Simulation summary

At the r2SCAN level, YZnIn2 [P4/nmm] shows a density of 6.921 g/cm³, a mean distance to the nearest neighbour of 2.982 Å, a lattice constant a of 4.451 Å, a lattice constant c of 9.300 Å and a mean distance from the In site to its 8 nearest neighbours of 3.137 Å. At the PET-OMat-S (machine-learned potential) level, MnCoPd2Ni2 [P2/m] (+1.5% uniaxial strain along [010]) shows an energy relative to the unstrained cell of 1.299 meV/atom and a uniaxial stress, positive in tension of 2.008 GPa. At the PBEsol level, Pd7Al3 [C2/m] (-2.4% biaxial strain in the (010) plane) shows a density of states within about 0.2 eV of the Fermi level of 0.307 states/eV per atom, an energy relative to the unstrained cell of 12.44 meV/atom and a mean in-plane stress, positive in tension of -6.146 GPa. According to mBEEF, AgIn2AsS2 [I-4m2] has a hole mass (harmonic mean over directions) of 0.179 m_e. According to TM, CsUAuS3 [Cmcm] (remark: doubtful: it includes the strain energy of another functional's geometry) has a formation energy of -1.2 eV/atom. According to PET-MAD-S 1.6 (machine-learned potential), PbCd4Te5 [I4/mmm] has a formation energy of -0.4 eV/atom. At the r2SCAN level, La4NiPt3Sn2 [Cm] (-1% biaxial strain in the (010) plane) shows a density of states within about 0.2 eV of the Fermi level of 0.676 states/eV per atom, an energy relative to the unstrained cell of 1.895 meV/atom and a mean in-plane stress, positive in tension of -1.128 GPa. At the r2SCAN level, Au4Ga3Bi3 [P3m1] shows a volume of 23 Å³/atom. At the HSE06 level, φ-AgIn2 [I4/mcm] (+1.5% uniaxial strain along [110]) shows a theoretical band gap of 0.0 eV. Experimentally, unstrained AgIn2 (C16, I4/mcm) has a band gap of 0 eV (a metal, no gap). At the HSE06+D3 level, TiCl2 [Fmm2] (-0.5% biaxial strain in the (010) plane) shows a theoretical band gap of 1.3 eV. According to HSE06, MnIrCoAl [P4/nmm] (+1.6% uniaxial strain along [001]) has a theoretical band gap of 0.0 eV. At the PET-OMAD-S (machine-learned potential) level, MgHg3STe3 [Pmm2] shows a shear modulus (Hill average) of 12.08 GPa, a Young's modulus (Hill average) of 33.05 GPa, a Poisson's ratio (Hill average) of 0.368, a longitudinal speed of sound in a polycrystal of 2.895 km/s, a transverse speed of sound in a polycrystal of 1.324 km/s and an elastic Debye temperature of 140.9 K. According to EAM (force field), TiFe5 [F-43m] (remark: without LO-TO splitting) has a highest zone-center phonon of 461 cm-1. According to PBEsol, Ti2Mo2CN [Imm2] (-3% biaxial strain in the (100) plane) has a volume of 12 Å³/atom. According to N12, LuIrAl [P-62m] has a formation energy of -0.9 eV/atom. At the r2SCAN level, TiRhCu2 [I4/mmm] (+1.5% uniaxial strain along [100]) shows a lattice constant c of 8.118 Å, a density of 8.833 g/cm³, a mean distance to the nearest neighbour of 2.537 Å, a shortest distance from Cu to its first shell of neighbours of 2.537 Å, a longest distance from Cu to its first shell of neighbours of 2.724 Å and a mean transverse strain of -0.613 %. At the SCAN level, FeCo2Pb [Fm-3m] shows a density of states within about 0.2 eV of the Fermi level of 0.180 states/eV per atom, a mean Fermi velocity of 8.921 10⁵ m/s, a spin polarisation near the Fermi level of 76.10 % and a largest spin moment on one atom of 3.144 μB. At the SCAN level, ReCo2Ge [Fm-3m] shows a theoretical band gap of 0.0 eV. According to r2SCAN, PtAgF6 [R-3] (at 4 GPa) has a volume of 13 Å³/atom. At the PBEsol level, Sc2MnCuGe4 [Amm2] shows a density of 6.604 g/cm³, a mean distance to the nearest neighbour of 2.529 Å, a lattice constant a of 6.388 Å, a lattice constant b of 3.935 Å, a lattice constant c of 9.982 Å and a mean distance from the Ge site to its 12 nearest neighbours of 2.838 Å. At the GAM level, hafnon (HfSiO4) shows a volume of 11 Å³/atom. Experimentally, it has a volume of 10.73 Å³/atom (diffraction). At the SCAN0 level, Cu2HgSnSe4 [I-4] shows a theoretical smallest direct gap of 0.897 eV. As measured, Cu2HgSnSe4 (stannite, I-42m) has a band gap of 0.17 eV (300 K, direct). According to MEAM (force field), Ti2Ni3 [Cmcm] (remark: doubtful: it relaxed to a cell whose proportions differ from the given one's by over 8%) has a lowest optical phonon at the zone centre (negative if imaginary) of 104.3 cm⁻¹. At the LDA level, SrAs [C2/m] (remark: doubtful: it includes the strain energy of another functional's geometry) shows a formation energy of -1.0 eV/atom.